SrZnSb2 (Pnma): calculated and measured properties

Volume
- calculated, r²SCAN+rVV10: 27.6 Å³/atom
- calculated, DFT-r2SCAN: 28.19 Å³/atom
- calculated, DFT-PBE: 28.48 Å³/atom
- calculated, PET-OMAD-S (machine-learned potential): 26.68 Å³/atom
- calculated, DFT-PBEsol: 26.79 Å³/atom
- expt.: 28.08 Å³/atom (diffraction)